Calculated properties

formula; symmetry; case; expt.; theory; remark; result
GeS2; C2/m, No. 12; -; GeS2 (amorphous): optical gap 3.07 eV; HSE06@PBE; -; "calculated largest energy gap near the Fermi level 2.992 eV; calculated HOMO-LUMO gap 2.992 eV"
Y2Sc3AlN6; P3m1; Ba substituting for Y (site 2 of 2), 25% Ba; -; DFT (LDA); -; "cell parameter a 3.209 Å; c 15.98 Å; mean distance between the dopant and its 6 nearest neighbours 2.723 Å; volumetric strain based on volume per atom 3.632 %"
half-Heusler FeNbSb; -; neutral Cu interstitial (Cu_i), 24-atom cell, chemical potentials of the pure elements; -; SevenNet-l3i5 (machine-learned potential); -; defect formation enthalpy ΔH_f 1.27 eV
NbW2ReS8; Pmm2, No. 25; neutral antisite rhenium on the sulfur sublattice (site 3 of 4), 24-atom cell, from the pure elements; -; rev-vdW-DF2; -; defect formation enthalpy ΔH_f 5.62 eV
Nb2CN; Pm; -; -; optB88-vdW; -; N(E) within ~0.4 eV of E_F 0.374 states/eV per atom
thortveitite-type V2Mn2O7; -; neutral vanadium-site vacancy (v_V), 33-atom cell, chemical potentials of the pure elements; -; DFT (PBE); "not the ground state; doubtful"; defect formation enthalpy ΔH_f 6.14 eV
Al4TaTi; Amm2, No. 38; -; -; DFT (PBEsol); -; formation energy from the elements -0.34 eV/atom
Zr2SiGeO8; C2, No. 5; neutral Zr-site vacancy (V_Zr) (site 2 of 2), 24-atom cell, chemical potentials of the pure elements; -; DFT (PBEsol); doubtful: it relaxed to a cell whose proportions differ from the given one's by over 8%; defect formation enthalpy ΔH_f 16.73 eV
CdSiAs2; R3m; (11-20) surface, 4.2 Å film; bulk CdSiAs2 (I-42d): band gap 1.6 eV; DFT (PBE); -; calculated minimum direct energy gap 1.097 eV
Mg2PbIBr5; Pm, No. 6; -; -; PBEsol+D3(BJ); -; "orientationally averaged effective hole mass (harmonic average) 0.790 m_0; PbMg2I6–PbMg2Br6 mixing energy (R3m endmembers as reference) 13.44 meV per atom"
Na2NbSbO6; R3; -; -; DFT (LDA); -; "aggregate shear-wave velocity V_S 2.957 km/s; Debye temperature from elastic wave velocities 421.8 K"
Ni3Co2Fe5 (110); P2/m, No. 10; 4.3 Å thick layer; -; DFT (PBEsol); -; "N(E) within ~0.2 eV of E_F 1.023 states/eV per atom; spin polarization around the Fermi energy -66.50 %; largest single-site spin moment (m_max) 2.798 μB"